## PtSSe [P3m1]
r²SCAN+rVV10 results
remark: doubtful: the average over energy may be far from the value at the Fermi level itself, and can even change the other way
electronic density of states near the Fermi level (within about 0.4 eV): 0.150 states/eV per atom

## FeAl [#166]
PBEsol results
electronic density of states near the Fermi level (within about 0.4 eV): 1.066 states/eV per atom
spin polarization around the Fermi energy: -62.55 %
maximum site-projected spin moment: 0.721 Bohr magnetons
direction-averaged Drude plasma frequency: 5.917 eV
bare in-plane plasma frequency ωp,ab: 5.919 eV
Drude plasma energy ħω_p along the c axis: 5.913 eV
measured: FeAl (Pm-3m): ordered moment 0 μB (for Fe)

## YInN₂ [#141], (001)-oriented surface, film thickness 7.0 Å
PBE results
average nearest-neighbor distance: 2.318 Å
film thickness measured between the outermost atomic centers: 4.764 Å
minimum nearest-neighbour distance: 2.277 Å

## WMoSe2Te2 [P3m1], neutral Te-on-Se antisite (next to 3 Mo), 24-atom cell
PBE+D3(BJ) results
average displacement of first-nearest-neighbor atoms away from the defect site: 0.052 Å
largest displacement of a host atom: 0.053 Å

## YScP₂O₈ [#119]
PBEsol results
E_form: -3.08 eV atom⁻¹

## HfTi2N3 [P-3m1], V substituting for Ti, 1 in 8
PET-OMat-S (machine-learned potential) results
substitution energy: 1.55 eV

## Ag₅Pb₂O₆ [#162], gold-for-silver substitution (3-fold site), sublattice concentration 1/10
LAK results
remark: doubtful: it includes the strain energy of another functional's geometry
substitution energy: 0.90 eV

## rutile SnO2 [P42/mnm], N substituting for O, 1 in 32
r2SCAN results
cell spin magnetic moment: 1 Bohr magnetons
maximum site-projected spin moment: 0.729 Bohr magnetons

## ordered MoSe₁.₅Te₀.₅ [#156], neutral tellurium on the selenium site (site 3 of 3), relative to the pure elements, supercell of 24 atoms
LDA results
defect formation enthalpy ΔHf: 0.75 eV

## ordered W₀.₅Mo₀.₅STe [#156], antimony-for-sulfur substitution (next to 3 Mo), doped with 12.5% antimony
optB88-vdW results
theoretical maximum gap around the Fermi energy: 0.347 eV
theoretical HOMO-LUMO energy gap ΔEHL: 0.000 eV

## NaMoSO [#160]
PBEsol results
E_form: -1.19 eV atom⁻¹

## bcc Au
PBE results
volume: 18.0 Å³/atom
measured: Au (Fm-3m): volume 16.96 Å³/atom (diffraction)

## BaMg2Zn2Si3 [P-4m2], Cs substituting for Ba, 1 in 4
AM05 results
electronic density of states near the Fermi level (within about 0.4 eV): 0.197 states/eV per atom

## ordered Si₀.₅Ge₂.₅N₄ [#6], neutral germanium vacancy (site 4 of 5), calculated in a cell of 28 atoms
PBEsol results
remark: doubtful
maximum site-projected spin moment: 0.703 Bohr magnetons

## In₇Sb₇S₇P₂Te₁₂ [#1], dopants close together
rVV10 results
remark: doubtful: the cells may differ in a second way, such as a distortion that only some of them made, so their differences needn't come from the stated change
energy of the pair relative to the two isolated defects: 0.178 eV

## SrPbHfRuO₆ [#47]
MACE-MPA-0 (machine-learned potential) results
E_form: -2.29 eV atom⁻¹

## TaZrCu [#107]
r²SCAN+SOC results
electronic density of states near the Fermi level (within about 0.2 eV): 0.845 states/eV per atom

## InAl2N3 [Cmc21]
PBEsol results
low-frequency dielectric constant: 10.3

## WGe [P213]
r2SCAN results
electronic density of states near the Fermi level (within about 0.2 eV): 0.577 states/eV per atom

## Ta₃Nb₃As₂P₄ [#8], hafnium-for-tantalum substitution (site 2 of 3), doped with 16.7% hafnium
rev-vdW-DF2 results
electronic density of states near the Fermi level (within about 0.4 eV): 0.295 states/eV per atom

## ZrTiH4 [C2/m], neutral C interstitial, 24-atom cell
r2SCAN results
largest displacement of a host atom: 0.162 Å

## KYSO [P2/m]
PBEsol results
volume: 21.5 Å³/atom

## ordered GaSe₀.₅S₀.₅ [#156], freestanding sheet, 3 layers thick
r2SCAN results
theoretical smallest direct gap: 2.035 eV

## BiSbS₃ [#12], freestanding sheet, 2 layers thick
PBE+D3(BJ) results
electron affinity: 4.95 eV

## β-LiAl [Fd-3m], (110) surface, 4.5 Å film
LDA results
remark: doubtful: it includes the strain energy of another functional's geometry
surface energy per unit area: 0.81 J/m^2

## TiSiO₄ [#65], (010)-oriented surface, film thickness 9.5 Å
PBE results
average nearest-neighbor distance: 1.841 Å
film thickness measured between the outermost atomic centers: 8.731 Å
minimum nearest-neighbour distance: 1.728 Å

## InGaNAs [P3m1], (11-20) surface, 3.8 Å film
PBEsol results
VBM depth below vacuum: 5.37 eV

## VW [#221]
PBE results
electronic density of states near the Fermi level (within about 0.4 eV): 0.816 states/eV per atom
alloy formation energy referenced to the Im-3m phases of vanadium and tungsten: -64.65 meV per atom

## BaSrHf2O6 [I-42m]
PBEsol results
average electron effective mass: 0.61 m_e

## Sn₅CGe₄ [#44]
PBEsol results
electronic density of states near the Fermi level (within about 0.4 eV): 0.112 states/eV per atom

## wurtzite BeO [P63mc], neutral O vacancy, 36-atom cell
PBEsol results
average displacement of first-nearest-neighbor atoms away from the defect site: -0.046 Å
largest displacement of a host atom: 0.050 Å

## Ni2AuSn [Fm-3m], (110) surface, 6.5 Å film
PBEsol results
average nearest-neighbor distance: 2.594 Å
film thickness measured between the outermost atomic centers: 4.555 Å
minimum nearest-neighbour distance: 2.550 Å